Simulation summary

Mn2FeNbO6 [R3, rhombohedral] / a learned potential, quasi-harmonic to first order, on a structure that the potential relaxed and DFT didn't / average linear thermal expansion coefficient at 300 K (machine-learning potential) 7.3 ppm/°C / MLIP-predicted mean CLTE, 300 K to 1000 K 8.6 ppm/°C / mean Grüneisen constant at 300 K using a machine-learned force field 1.24 / thermal pressure coefficient at 300 K from a machine-learning potential 3.65 MPa/K / a-axis CTE at 300 K (MLIP) 7.7 ppm/°C / linear thermal expansion coefficient along the b axis at 300 K from a machine-learned potential 7.7 ppm/°C
TlY(BO3)2 [R-3] / a learned potential, quasi-harmonic to first order, on a structure that the potential relaxed and DFT didn't / average linear thermal expansion coefficient at 300 K (machine-learning potential) 3.1 ppm/°C / MLIP-predicted mean CLTE, 300 K to 1000 K 4.2 ppm/°C / mean Grüneisen constant at 300 K using a machine-learned force field 0.59 / thermal pressure coefficient at 300 K from a machine-learning potential 1.37 MPa/K / a-axis CTE at 300 K (MLIP) -1.0 ppm/°C / linear thermal expansion coefficient along the b axis at 300 K from a machine-learned potential -1.0 ppm/°C
ZnWO4 [P2/c] / a learned potential, quasi-harmonic to first order, on a structure that the potential relaxed and DFT didn't / average linear thermal expansion coefficient at 300 K (machine-learning potential) 7.6 ppm/°C / MLIP-predicted mean CLTE, 300 K to 1000 K 8.8 ppm/°C / mean Grüneisen constant at 300 K using a machine-learned force field 1.28 / thermal pressure coefficient at 300 K from a machine-learning potential 3.59 MPa/K [measured: linear thermal expansion coefficient = 8 10⁻⁶/K (powder, along a, 300 K, synchrotron and neutron diffraction)]
Ti8C3N4 [C2/m, monoclinic] / a learned potential, quasi-harmonic to first order, on a structure that the potential relaxed and DFT didn't / average linear thermal expansion coefficient at 300 K (machine-learning potential) 5.8 ppm/°C / MLIP-predicted mean CLTE, 300 K to 1000 K 7.3 ppm/°C / mean Grüneisen constant at 300 K using a machine-learned force field 1.54 / thermal pressure coefficient at 300 K from a machine-learning potential 4.37 MPa/K
BaCu2O2 [I41/amd] / a learned potential, quasi-harmonic to first order, on a structure that the potential relaxed and DFT didn't / average linear thermal expansion coefficient at 300 K (machine-learning potential) 9.6 ppm/°C / mean Grüneisen constant at 300 K using a machine-learned force field 0.95 / thermal pressure coefficient at 300 K from a machine-learning potential 2.06 MPa/K / a-axis CTE at 300 K (MLIP) 19.8 ppm/°C / linear thermal expansion coefficient along the b axis at 300 K from a machine-learned potential 19.8 ppm/°C / axial thermal expansivity (1/c)(dc/dT) at 300 K from an ML potential -10.8 ppm/°C